DFT results

Crystal	Symmetry	Case	Theory	Remark	Result	experiment
NaScGeO4	I-4	-	RPA@r2SCAN	-	formation enthalpy -2.5 eV per atom	-
Be1 O1	I4/m	(001) biaxial strain, ε = +3%	DFT (r2SCAN)	without LO-TO splitting	top zone-centre optical mode 995 cm⁻¹	unstrained Be1 O1 (bromellite, P63mc): highest zone-centre phonon 1097 cm⁻¹ (Raman)
Ag3 As1 K3 P1	R3m	-	HISS	-	calculated VBM–CBM gap 1.9 eV	-
Ir1 Li1 S2	P6<sub>3</sub>/mmc	-	DFT (r2SCAN)	-	volume 17 Å³/atom	-
Bi1 Ca2 Cd2 K4 Sb3	Fmm2	-	hybrid DFT (HSE06)	-	volume 35 Å³/atom	-
Ag1 Ir2	I4/mmm	-	hybrid DFT (HSE06)	-	calculated VBM–CBM gap 0.0 eV	-
S4 Ta1 Tl3	I-43m	-	SOGGA11	without LO-TO splitting	top zone-centre optical mode 418 cm⁻¹	-
Al4 Cu1 Ir2 Mo1	P4mm	-	MS-PBEl	doubtful: it includes the strain energy of another functional's geometry	formation enthalpy -0.6 eV per atom	-
Ni1 O4 Ta1	I-4m2	-	r2SCAN+rVV10	doubtful: a missing or small moment may come from starting with too little spin, or none	electronic DOS in a window of about ±0.4 eV centered on the Fermi energy 0.244 states/eV per atom	-
Ba2 F6 Mg1	I4/mmm	(001) biaxial strain, ε = -0.75%	PET-MAD-S 1.6+D3(BJ) (machine-learned potential)	-	strain energy 0.707 meV per atom; mean in-plane normal stress in the tension-positive convention -1.064 GPa	-
Mn3 Pb1	P6<sub>3</sub>/mmc	-	hybrid DFT (HSE06)	-	formation enthalpy 0.1 eV per atom	-
Pd1 Ta1	Pmma	-	DFT (LDA)	-	volume 15 Å³/atom	-
Mo1 N2 V1	P-6	-	hybrid DFT (HSE06)	doubtful: it includes the strain energy of another functional's geometry	formation enthalpy -0.8 eV per atom	-
Hf1 Mo1 S3 Te1	P3m1	P = 3 GPa	HSE06+D3(BJ)	-	calculated VBM–CBM gap 0.0 eV	-
Mg1 O6 Ta2	Imm2	-	r2SCAN+D3(BJ)	-	calculated minimum direct energy gap 3.574 eV	Mg1 O6 Ta2 (P42/mnm): band gap 4.28 eV (absorption edge in optical transmission)
Ge2 Pd3 Pt1 Si2	Amm2	keeping the PtNi<sub>3</sub>Ge<sub>2</sub>Si<sub>2</sub> lattice	DFT-PBEsol	-	electron-phonon coupling constant λ 0.221; electron mean free path (EMFP) at 300 K 18.03 nm	-